DFT results

We ran DFT-r2SCAN on orthorhombic BaAl4S7 in Pmn2_1 and found that its calculated widest gap near the Fermi level is 3.585 eV and its calculated gap between filled and empty levels is 3.585 eV.
When P incorporated on the Fe sublattice in rhombohedral LiLa2FeO6 in R-3 (on 1 of 4 sublattice sites) is calculated with DFT-HSE06 (remark: not the ground state), the calculated widest gap near the Fermi level is 2.747 eV, the calculated gap between filled and empty levels is 2.747 eV, the net spin moment of the cell is 9 μB and the largest spin moment on one atom is 2.700 μB.
When RbK3Cu2As2 in Pm is calculated with DFT-HSE06, the calculated widest gap near the Fermi level is 1.693 eV and the calculated gap between filled and empty levels is 1.693 eV.
We ran DFT-PBEsol on monoclinic Ga3Al5As7Sb in Cm and found that its calculated widest gap near the Fermi level is 0.770 eV and its calculated gap between filled and empty levels is 0.770 eV.
When Te incorporated on the I sublattice in hexagonal TlBr2I in P6_3/mmc (on 1 of 8 sublattice sites) is calculated with DFT-HSE06 (remark: doubtful: the run may have ended in a false, metastable or unconverged electronic or spin state), the calculated widest gap near the Fermi level is 0.994 eV and the calculated gap between filled and empty levels is 0.525 eV.
When As substituting for O in double perovskite Sr2AlTaO6 in Fm-3m (1 in 24) is calculated with TPSS, the calculated widest gap near the Fermi level is 2.204 eV and the calculated gap between filled and empty levels is 0.000 eV.
We ran HISS on monoclinic Mg8C8GeN15 in C2/m (distant pair) and found that its calculated widest gap near the Fermi level is 1.772 eV, its calculated gap between filled and empty levels is 1.423 eV, its net spin moment of the cell is 2 μB and its largest spin moment on one atom is 0.097 μB.
When rhombohedral Sc2GaAl2N5 in R-3m is calculated with DFT-HSE06, the calculated widest gap near the Fermi level is 2.389 eV and the calculated gap between filled and empty levels is 2.389 eV.
When trigonal BiSb5Se2Te7 in P3m1 is calculated with HSE06+D3(BJ), the calculated widest gap near the Fermi level is 0.488 eV and the calculated gap between filled and empty levels is 0.488 eV.
We ran DFT-HSE06 on Ge substituting for O (site 2 of 3) in Al4CO4 in Cmc21 (1 in 16) and found that its calculated widest gap near the Fermi level is 1.213 eV and its calculated gap between filled and empty levels is 0.707 eV.
When Ca3N2 (α, anti-bixbyite, Ia-3) is measured, the band gap is 1.55 eV. When beta-Ca3N2 is calculated with DD-RSH-CAM, the calculated widest gap near the Fermi level is 2.009 eV and the calculated gap between filled and empty levels is 2.009 eV.
Experiment gives undoped ZnSiAs2 (I-42d) a band gap of 1.7 eV. When Ti incorporated on the Si sublattice in chalcopyrite ZnSiAs2 (Ti doping level: 25%) is calculated with DD-r2SCANH, the calculated widest gap near the Fermi level is 1.438 eV and the calculated gap between filled and empty levels is 1.438 eV.